PBE gives ZrVCl6 in Fm-3m (remark: not the ground state) a maximum atom-resolved spin moment of 2.625 μ_B, a Poisson's ratio ν_H in the Hill approximation of 0.284, a longitudinal sound speed in the polycrystalline material of 5.470 km s⁻¹, a transverse sound velocity v_t of the polycrystalline aggregate of 3.005 km s⁻¹ and an elastic-constant Debye temperature T_D of 322.6 K. r²SCAN gives Na3Fe2NiO6 in C2/m a maximum atom-resolved spin moment of 3.930 μ_B. r²SCAN gives ilmenite-type MnGeO3 in R-3 a maximum atom-resolved spin moment of 4.507 μ_B. As measured, it has an ordered moment of 4.6 μB (for Mn, 4.2 K, time-of-flight neutron powder diffraction). HSE06 predicts that tetragonal La2TiFeO6 in P4/mmm has a maximum atom-resolved spin moment of 1.565 μ_B. PBE+U gives AlBiFe2O6 in R3 a maximum atom-resolved spin moment of 4.120 μ_B. PW91 gives tetragonal GdNaInHg in P4/nmm a maximum atom-resolved spin moment of 6.953 μ_B. PBE predicts that FeV2NbO8 in C2/m (remark: not the ground state) has a maximum atom-resolved spin moment of 3.341 μ_B. PBE predicts that hexagonal Mn3IrAl3Sn in P-6m2 (biaxially strained by -2.4% in the (0001) plane, cell otherwise fixed) has a maximum atom-resolved spin moment of 1.803 μ_B, an E_strain of 20.72 meV atom⁻¹ and an average in-plane stress (tensile positive) of -10.45 GPa.